Computed values

When TiCu2Al [P4/mmm, #123] is calculated with HSE12, the volume is 13.8 Å³ per atom. Experimentally, TiCu2Al (Fm-3m) has a volume of 13.66 Å³/atom (diffraction).

When B-Ta2O5 (+0.75% [100] uniaxial strain) is calculated with DFT (r2SCAN), the volume is 12.1 Å³ per atom. In experiments on unstrained Ta2O5 (Pmmm), the volume is 12.73 Å³/atom (diffraction).

When SrAg2Al3 [P6/mmm, #191] is calculated with DFT (PBEsol), the volume is 19.8 Å³ per atom.

We ran DFT (r2SCAN) on Ti3GaC2 [P63/mmc] and found that its volume is 12.5 Å³ per atom.

When C5Cl2BrI2N [P21/c] is calculated with DFT-LDA, the volume is 20.4 Å³ per atom.

We ran DFT (PBEsol) on Sc4Pt3Zn [P4/mmm, #123] ((001) biaxial strain, ε = +0.8%) and found that its volume is 17.5 Å³ per atom.

When CaTl2MoWO8 [R3m] is calculated with hybrid DFT (HSE06), the volume is 17.6 Å³ per atom.

When Zr3Mo2C2N3 [R3m, #160] (at a pressure of 5 GPa) is calculated with DFT (PBEsol), the volume is 11.1 Å³ per atom.

We ran DFT-LDA on Cu3N [Pm-3m] (+0.8% biaxial strain in the (110) plane) and found that its volume is 13.1 Å³ per atom. Experimentally, unstrained Cu3N (Pm-3m) has a volume of 13.87 Å³/atom (diffraction).

We ran DFT (PBEsol) on ScTaRu [Pmmm, #47] and found that its volume is 16.7 Å³ per atom.

When Sb3AsSeS2 [Cm, #8] is calculated with r2SCAN+rVV10 (remark: doubtful: two programs disagree under rev-vdW-DF2), the volume is 28.3 Å³ per atom.

We ran HSEsol on B20 PtAl [P2_13, #198] (+0.5% [110] uniaxial strain) and found that its volume is 14.2 Å³ per atom.

We ran hybrid DFT (HSE06) on In3AlSb4 [Pc, #7] and found that its volume is 33.5 Å³ per atom.

When InB6N4As3 [Imm2, #44] is calculated with DFT (r2SCAN), the volume is 10.3 Å³ per atom.

We ran GFN1-xTB (tight binding) on ZrCo2NiSi5 [P3m1, #156] and found that its volume is 15.4 Å³ per atom.

When Fe7Ni [I4/mmm, #139] is calculated with DFT-LDA, the volume is 10.4 Å³ per atom.

We ran MACE-MPA-0 (machine-learned potential) on Ti2SiMoC4 [P3m1] (-1% biaxial strain in the (0001) plane) and found that its volume is 12.3 Å³ per atom.

We ran rVV10 on C6H3Cl3 [C2/c, #15] (at a pressure of 4 GPa) and found that its volume is 11.9 Å³ per atom.

When MnP-type PdSi (at a pressure of 3 GPa) is calculated with OFR2, the volume is 14.4 Å³ per atom. As measured, PdSi (Pnma) at ambient pressure has a volume of 14.65 Å³/atom (diffraction).

We ran PET-MAD-S 1.6+D3(BJ) (machine-learned potential) on C2Cl4N3P [Cmcm] (+1% biaxial strain in the (001) plane) and found that its volume is 19.7 Å³ per atom.

We ran DFT (PBEsol) on Ga4Al3NAs6 [R3m] and found that its volume is 21.0 Å³ per atom.

When double perovskite Ba2CuOsO6 is calculated with DFT (PBEsol), the volume is 13.2 Å³ per atom.

When TaZn7 [Fm-3m, #225] is calculated with rMS-RPBEl, the volume is 14.8 Å³ per atom.

We ran MACE-MPA-0 (machine-learned potential) on Mg2MnPN4 [Fmm2, #42] and found that its volume is 11.4 Å³ per atom.

When MnFePd3Ni3 [C2/m] is calculated with hybrid DFT (HSE06) (remark: doubtful: the cell isn't fully relaxed), the volume is 13.8 Å³ per atom.

When InScN2 [P3m1, #156] is calculated with hybrid DFT (HSE06), the volume is 14.0 Å³ per atom.

We ran DFT (r2SCAN) on Ni3Te4 [C2/m, #12] and found that its volume is 20.3 Å³ per atom.

We ran GFN1-xTB (tight binding) on zincblende GaN (+1.6% [110] uniaxial strain) and found that its volume is 13.0 Å³ per atom. When unstrained GaN (P63mc) is measured, the volume is 11.52 Å³/atom (diffraction).

We ran BEEF-vdW on PbMg2Cl6 [P-31m, #162] and found that its volume is 26.3 Å³ per atom.

When MgO [Pm-3m] (at 8 GPa) is calculated with rigid-ion Morse (force field), the volume is 8.6 Å³ per atom. In the lab, MgO (Fm-3m) at ambient pressure shows a volume of 9.34 Å³/atom (diffraction).

We ran MEAM (force field) on NbC [P6_3/mmc, #194] and found that its volume is 11.9 Å³ per atom. In experiments on NbC (Fm-3m), the volume is 11.16 Å³/atom (diffraction).

When Bi4SnTe4 [C2/m, #12] is calculated with DFT (r2SCAN), the volume is 35.7 Å³ per atom.